First-principles data

r2SCAN meta-GGA gives Mg₂Cd₄Se₃Te₃ in P3m1 a me* of 0.15 m_e.
rev-vdW-DF2 predicts that SiWO5 in Pm (+1.5% biaxial strain in the (001) plane, other dimensions held) (remark: doubtful) has a directionally averaged hole effective mass (harmonic mean) of 3.504 m_e.
CHGNet 0.3.0 (machine-learned potential) gives Hf2CrN3 in P-6m2 (at 4 GPa) a volume of 11 A^3/atom.
r2SCAN+SOC predicts that double perovskite LiSr2ReO6 in Fm-3m (+1% uniaxial strain along [111]) has an E_strain of 0.664 meV per atom and an axial stress under uniaxial loading (tensile positive) of 1.761 GPa.
DFT (PBE) gives YInN₂ in P4/nmm (+0.75% biaxial strain parallel to (001)) a cell length a of 3.469 angstrom, a c-axis length of 9.364 angstrom, a calculated density of 6.829 g/cm³, an avg. NN distance rNN of 2.292 angstrom, a min. N–1NN distance of 2.231 angstrom and a first-shell N bond distance (max.) of 2.454 angstrom.
DFT (PBEsol) gives a 2D sheet of CdI₂ an avg. NN distance rNN of 2.976 angstrom, an out-of-plane distance between the outermost atoms of 3.411 angstrom, a cell length a of 4.225 angstrom and a mean bond length between the Cd site and its 6 nearest neighbours of 2.976 angstrom.
DFT (PBE) gives a sheet of TiSnS4 (+2.4% biaxial strain in its plane) a CBM depth below vacuum of 6.3 eV.
DFT (PBE) predicts that ordered Ni₂Ge₀.₅Si₀.₅ in Pmn2₁ (ε_[010] = +2%, uniaxial) has a DOS within ~0.4 eV of EF of 0.427 states/eV per atom.
DFT (PBEsol) predicts that Ba3HfSn2O9 in P4/mmm has a cell length a of 4.139 angstrom, a c-axis length of 12.35 angstrom, a calculated density of 7.627 g/cm³, an avg. NN distance rNN of 2.233 angstrom, a min. O–1NN distance of 2.056 angstrom and a first-shell O bond distance (max.) of 2.069 angstrom.
Stillinger-Weber (force field) gives Zn₆S₅Te in Cm (remark: without LO-TO splitting) an ω_max(Γ) of 456 cm^-1.
In experiments on unstrained V2O5 (Pmmn), the smallest direct gap is 2.3 eV (powder, diffuse reflectance). r2SCAN meta-GGA predicts that V₂O₅ in Cm (in the unit cell of Ta₂O₅) has a calculated direct band gap of 1.795 eV.
WC predicts that Cu2TaCo3 in Cm has a DOS within ~0.4 eV of EF of 0.972 states/eV per atom, a DOS spin polarization near EF of -33.18 % and a maximum site-projected spin moment of 1.159 μ_B.
DFT (PBE) predicts that a 2D sheet of ordered Hf₀.₅Zr₀.₅Se₂ (-1.2% in-plane uniaxial strain perpendicular to the shortest lattice vector) (remark: doubtful: the gap is so narrow that the bands may be inverted) has a me* of 0.28 m_e.
DFT (PBEsol) gives Cu₂FeSSe₂ in P3m1 a cell length a of 3.757 angstrom, a c-axis length of 17.22 angstrom, a calculated density of 5.885 g/cm³, an avg. NN distance rNN of 2.287 angstrom, a min. S–1NN distance of 2.212 angstrom and a first-shell S bond distance (max.) of 2.499 angstrom.
HSE06 hybrid DFT gives Cu₃TaTe₄ in P4̄3m a calculated energy gap of 1.8 eV.
PET-MAD-S 1.6+D3(BJ) (machine-learned potential) gives ordered Ti₀.₅Zr₀.₅S₂ in P3m1 (ε_[112̄0] = +1.5%, uniaxial) (remark: without LO-TO splitting) an ω_max(Γ) of 376 cm^-1.
SevenNet-l3i5 (machine-learned potential) predicts that Sc3TiO6 in P-62m has a bulk modulus B of 110 GPa.
When SiO2 (P42/mnm) is measured, the optical gap is 8.75 eV (single crystal, 290 K, optical absorption threshold). DFT (PBE) predicts that SiO₂ in C222₁ has a calculated direct band gap of 5.544 eV.
PBE0@PBE predicts that ordered Sn₀.₁₂₅Ge₀.₈₇₅O in Cm has a calculated energy gap of 2.6 eV.
DFT (PBE) gives In₇P₃Sb₄ in Imm2 a volume of 32 A^3/atom.
PBE+D3(BJ) gives Cr₂WMoS₈ in P3m1 (remark: doubtful) a calculated density of 5.377 g/cm³, an avg. NN distance rNN of 2.345 angstrom, a cell length a of 3.090 angstrom, a c-axis length of 23.91 angstrom and a mean bond length between the Cr site and its 6 nearest neighbours of 2.299 angstrom.
In experiments on SrSnO3 (perovskite, Pnma) at ambient pressure, the optical gap is 4.06 eV. DFT-LDA predicts that cubic SrSnO₃ in Pm3̄m (pressure: 5 GPa) has a calculated energy gap of 1.6 eV.
DFT (PBEsol) gives ErZrC2 in R-3m a calculated density of 8.593 g/cm³, an avg. NN distance rNN of 2.367 angstrom, a cell length a of 3.363 angstrom, a c-axis length of 16.73 angstrom and a mean bond length between the Zr site and its 6 nearest neighbours of 2.344 angstrom.
revPBE gives Ni2NBr in P3m1 a volume of 15 A^3/atom.